Computed values

GaAl2P2As in Imm2, +3% shear strain between [001] and [100]
functional: r2SCAN
lowest q = 0 optical phonon frequency ν_opt (minus sign if imaginary): 109.2 1/cm

trigonal Ni3 S1 Se2 in P3m1
functional: SevenNet-l3i5 (machine-learned potential)
bulk elastic modulus: 70 GPa

MgZnTe2 in P-4m2
functional: PBEsol+SOC
volume: 31 Å³ per atom

hexagonal Al1 B3 Ga2 N6 in P-6
functional: PBE+D3(BJ)
cell parameter a: 4.916 Å
unit-cell edge length c: 6.801 Å
density: 3.301 g/cm3
average nearest-neighbour interatomic distance: 1.559 Å

tetragonal ordered Hg0.5Zn0.5Te in P-4m2, -0.75% uniaxial strain along [110]
functional: PBE+D4
volume: 32 Å³ per atom

MgSnN2 in P3m1
functional: LDA
volume: 14 Å³ per atom

orthorhombic ordered Ga0.8Al0.2P in Imm2, -1.2% biaxial strain in the (001) plane
functional: PBE
maximum first-shell Al–neighbour separation r_max: 2.370 Å
out-of-plane strain ε⊥ for the (001) orientation: 1.032 %

Ba2TiSnO6 in Fm-3m
functional: r2SCAN
remark: doubtful: it includes the strain energy of another functional's geometry
formation energy per atom: -3.0 eV per atom

rhombohedral Hf7 O16 Sr2 in R-3, -2.25% biaxial strain in the (0001) plane
functional: MACE-MPA-0 (machine-learned potential)
volume: 12 Å³ per atom

GeSi3O8 in C2/m, -1% biaxial strain in the (100) plane
functional: HSE06@PBE
calculated lowest direct bandgap: 6.134 eV

rhombohedral ordered RuGe0.75Si0.25 in R3, -2.25% biaxial strain in the (0001) plane, other dimensions held
functional: SevenNet-0+D3(BJ) (machine-learned potential)
strain-induced change in total energy: 17.20 meV per atom
average of the two in-plane principal stresses (tension taken as positive): -9.997 GPa

tetragonal ordered PbSe0.5Te0.5 in P-4m2
functional: PBEsol
volume: 43 Å³ per atom

BaSrO2 in P4/mmm, at 12 GPa
functional: PBEsol
lowest q = 0 optical phonon frequency ν_opt (minus sign if imaginary): -98.72 1/cm
⟨ε∞⟩: 4.249

cubic Li1 N1 Zn1 in F-43m, -0.8% biaxial strain in the (110) plane
functional: PBE+D3
calculated energy gap: 0.7 eV
observed: unstrained Li1 N1 Zn1 (F-43m): band gap 1.91 eV (at an unstated temperature)

cubic ordered Mg0.75Zn0.25Se in Pm-3m
functional: PBE
remark: without LO-TO splitting
maximum zone-center phonon frequency (no LO-TO splitting): 214 1/cm

rhombohedral ordered In0.25Al0.75P0.5Sb0.5 in R3m
functional: PBE
formation energy per atom: -0.3 eV per atom

bct Sn in I4/mmm
functional: PBEsol
bulk elastic modulus: 56 GPa
observed: bulk modulus 56.65 GPa (body-centered tetragonal, high-pressure phase, extrapolated to zero pressure, diamond anvil XRD)

trigonal Al1 As1 In2 P2 in P3m1, -1.5% biaxial strain in the (0001) plane
functional: LDA
conduction-band effective mass: 0.07 m_0

hexagonal Ga3 In2 Zr3 in P-6m2
functional: PET-OMat-S (machine-learned potential)
C44: 37.84 GPa

hexagonal As2 Cl2 Ru1 W1 in P-6m2
functional: LDA (VWN)
calculated energy gap: 0.0 eV

Pt4GeSi3 in Pm
functional: PBE
cell parameter a: 5.710 Å
unit-cell edge length b: 3.660 Å
unit-cell edge length c: 6.035 Å
density: 12.34 g/cm3
average nearest-neighbour interatomic distance: 2.445 Å
β (conventional cell): 90.20 °

orthorhombic Ge1 O4 Te1 in Cmmm
functional: PBEsol
lowest q = 0 optical phonon frequency ν_opt (minus sign if imaginary): 69.99 1/cm
⟨ε∞⟩: 7.719

Pt1 S4 Sn1, isolated sheet, +1% biaxial strain in its plane
functional: PBEsol
calculated energy gap: 1.3 eV

orthorhombic Al1 B3 N4 in Imm2, at 2 GPa
functional: revPBE+D3(BJ)
remark: doubtful
directional harmonic mean hole mass ⟨1/mh*⟩⁻¹: 1.137 m_0

monoclinic Li4 N4 Nb1 Sc1 in P2/m, on the lattice of Li4YNbN4
functional: r2SCAN
directional harmonic mean hole mass ⟨1/mh*⟩⁻¹: 0.490 m_0

B2 AuCd in Pm-3m
functional: LDA
electronic density of states near the Fermi level (within about 0.2 eV): 0.238 states/eV per atom
⟨vF⟩: 15.28 10⁵ m/s

cubic S2 Zr1 in Fm-3m
functional: PBE
density: 4.204 g/cm3
average nearest-neighbour interatomic distance: 2.711 Å
cell parameter a: 6.261 Å
S-site bond length averaged over the 4 nearest neighbours: 2.711 Å
observed: S2 Zr1 (C6 (CdI2 type), P-3m1): density 3.87 g/cm³ (298 K)

trigonal As1 Cd2 Cl1 in P3m1
functional: PBEsol
lowest q = 0 optical phonon frequency ν_opt (minus sign if imaginary): 27.03 1/cm

trigonal Cd1 Mn3 Te4 in P-3m1
functional: PBEsol
remark: not the ground state
formation energy per atom: 0.0 eV per atom

face-centered cubic Pt
functional: EAM (force field)
bulk elastic modulus: 281 GPa
observed: bulk modulus 273 GPa (300 K, Vinet fit, IXS)

CaCu2GeSe4 in I-4, on the lattice of CaCu2SnSe4
functional: PBEsol
average nearest-neighbour interatomic distance: 2.503 Å
Ge-site bond length averaged over the 4 nearest neighbours: 2.458 Å

hexagonal C2 Si1 Ti1 in P6_3mc
functional: PBE
calculated energy gap: 1.2 eV